{"compound": "SrLa2O4", "space_group": "Cmcm, No. 63", "system": "Ba at the La position, 25% Ba substitution", "method": "HSEsol", "calculated width of the largest electronic gap close to EF [eV]": 2.575, "calculated HOMO-LUMO energy gap ΔEHL [eV]": 1.204, "cell spin magnetic moment [μB]": 1, "maximum local spin moment [μB]": 0.544}
{"compound": "Si3C", "space_group": "Cmcm, No. 63", "system": "(001) facet, d_slab = 5.0 Å", "method": "MS-PBEl", "remark": "doubtful: it includes the strain energy of another functional's geometry", "surface energy per unit area [J m⁻²]": 1.57}
{"compound": "Ag2GeSTe2", "space_group": "Cmc2_1, No. 36", "method": "DFT (LDA)", "remark": "doubtful: it includes the strain energy of another functional's geometry", "formation enthalpy [eV per atom]": -0.04}
{"compound": "Ba2Se3", "space_group": "Cmc2_1, No. 36", "system": "(010) facet, d_slab = 17.6 Å", "method": "DFT (r2SCAN)", "VBM depth below vacuum [eV]": 4.36}
{"compound": "wurtzite InAs", "space_group": "P63mc", "system": "Mg substituting for In, 1 in 24", "method": "r2SCAN+rVV10", "calculated width of the largest electronic gap close to EF [eV]": 0.294, "calculated HOMO-LUMO energy gap ΔEHL [eV]": 0.000, "measured": "InAs (wurtzite, P63mc): band gap = 0.44 eV (nanostructure, 300 K, polarized photocurrent spectroscopy)"}
{"compound": "TmCo2B2C", "space_group": "I4/mmm, No. 139", "system": "(100) facet, d_slab = 3.5 Å", "method": "PET-OMat-S (machine-learned potential)", "surface energy per unit area [J m⁻²]": 2.17}
{"compound": "InAl2As2Sb", "space_group": "I-4m2, No. 119", "system": "neutral As antisite on the Al site, supercell of 54 atoms", "method": "DFT (r2SCAN)", "mean outward NN displacement Δr around the defect [Å]": 0.110, "maximum host-atom displacement [Å]": 0.228}
{"compound": "Mg2Pt4AlSi3", "space_group": "P-4m2, No. 115", "system": "neutral Pt antisite on the Si site (8-fold site), supercell of 40 atoms", "method": "hybrid DFT (HSE06)", "N(E) within ~0.4 eV of EF [states/eV per atom]": 0.278}